Simulation summary

formula; space group; system; theory; remark; result; experiment
W2Tc5Ge2; I4/mmm; -; r²SCAN; -; magnetic moment 0.0 μB per atom; -
Cs3InSb2; Immm; -; r2SCAN+rVV10; -; magnetic moment 0.0 μB per atom; -
Mg6Pd3Sn; P4/mmm; -; r²SCAN; -; bulk modulus 64 GPa; -
CuNb3O8; P21/c; -; r2SCAN, quasi-harmonic to first order; -; "mean linear thermal expansion at 300 K by r2SCAN 9.5 10⁻⁶/K; mean linear thermal expansion from 300 to 1000 K by r2SCAN 10.5 10⁻⁶/K; mean Grüneisen parameter at 300 K by r2SCAN 1.39; thermal pressure coefficient at 300 K by r2SCAN 3.81 MPa/K"; -
Y3Ga4Se; R-3m; -; r²SCAN; -; magnetic moment 0.0 μB per atom; -
LiMgMn2GeAs; Pmm2; (101) surface; r²SCAN; -; surface energy 0.7 J/m²; -
Ti3TaFe2NiIrAs4; Cm; -; r²SCAN; -; formation energy -0.7 eV per atom; -
Ti8NbGa2SbH3; P4/mmm; -; PBEsol; -; "shear modulus 45 GPa; Young's modulus 122 GPa"; -
Bi6CuRh7Se10; R-3; temperature: 300; Boltzmann equation in PET-MAD, on a structure that the potential relaxed and DFT didn't; -; "share of the lattice thermal conductivity that is tunnelling between modes at 300 K by the Boltzmann equation in a learned potential 18.33 %; share of the heat-carrying phonons' scattering that is by four-phonon collisions at 300 K by the Boltzmann equation in a learned potential 10.2 %; free path beyond which half of the heat is carried at 300 K by the Boltzmann equation in a learned potential 27.2 nm; lattice thermal conductivity along a at 300 K by the Boltzmann equation in a learned potential 1.19 W/(m K); lattice thermal conductivity along b at 300 K by the Boltzmann equation in a learned potential 1.19 W/(m K); lattice thermal conductivity along c at 300 K by the Boltzmann equation in a learned potential 1.09 W/(m K)"; -
Cr2ZrVO6; R3; -; r2SCAN, quasi-harmonic to first order; -; "mean linear thermal expansion at 300 K by r2SCAN 4.8 10⁻⁶/K; mean linear thermal expansion from 300 to 1000 K by r2SCAN 6.3 10⁻⁶/K; mean Grüneisen parameter at 300 K by r2SCAN 1.01; thermal pressure coefficient at 300 K by r2SCAN 2.93 MPa/K"; -
Sr2BeAl; R3m; -; r2SCAN+rVV10; -; volume 33 Å³ per atom; -
Ta8CN7; Fm-3m; -; r2SCAN, with independent particles; -; "film's extinction coefficient k at 248 nm 1.10; film's refractive index n at 248 nm 1.83"; -
Ti5Pt5GaGe2Si2; I-4m2; -; r²SCAN; -; magnetic moment 0.0 μB per atom; -
olivine-type NaSmGeO4; -; -; HSE06; without spin-orbit coupling; "density-of-states mass of the electrons in HSE06 0.44 mₑ; complexity factor of the electrons in HSE06 1; electron mass in HSE06, in the lightest direction 0.43 mₑ; electron mass in HSE06, in the heaviest direction 0.48 mₑ; least vertical distance from the electrons' band to the next, near its edge, in HSE06 1.16 eV; assured complexity factor of the electrons in HSE06 1"; -
TaNiGa; Cmcm; -; r²SCAN; -; magnetic moment 0.2 μB per atom; -
Mg3BN; P-3m1; -; PBEsol; -; magnetic moment 0.0 μB per atom; -
Ag3Cu8AuO6; C2/m; temperature: 600, bands: hse06, doping: 19; r2SCAN's bands fitted to HSE06's (with spin-orbit coupling); -; band gap of the bands used, in HSE06 with spin-orbit coupling, negative for an overlap 1.79 eV; -
MoS4; Cccm; -; r2SCAN+rVV10; -; magnetic moment 0.0 μB per atom; -
NiPdO3; R-3; -; r2SCAN+U; -; "density 6.86 g/cm³; energy above competing phases -25 meV/atom"; -
CaHf3C2N2; R-3m; -; Meep, on r2SCAN; -; "wire grid's extinction ratio at 193 nm 35.8 dB; wire grid's transmittance at 193 nm 25 %"; -
D8m Cr5Si3; -; -; r²SCAN; -; formation energy -0.2 eV per atom; formation enthalpy -64 kcal/mol (298 K)
MgAs2O6; P42/mnm; -; HSE06; -; calculated band gap 2.9 eV; -
LiNbO3-type FeInO3; -; -; r2SCAN+U; -; volume 11 Å³ per atom; FeInO3 (P63/mmc): volume 11.67 Å³/atom (296 K, diffraction)
CdZnInOF5; Cmm2; -; r2SCAN+rVV10; -; "density 5.61 g/cm³; energy above competing phases 77 meV/atom; cohesive energy 3.86 eV/atom"; -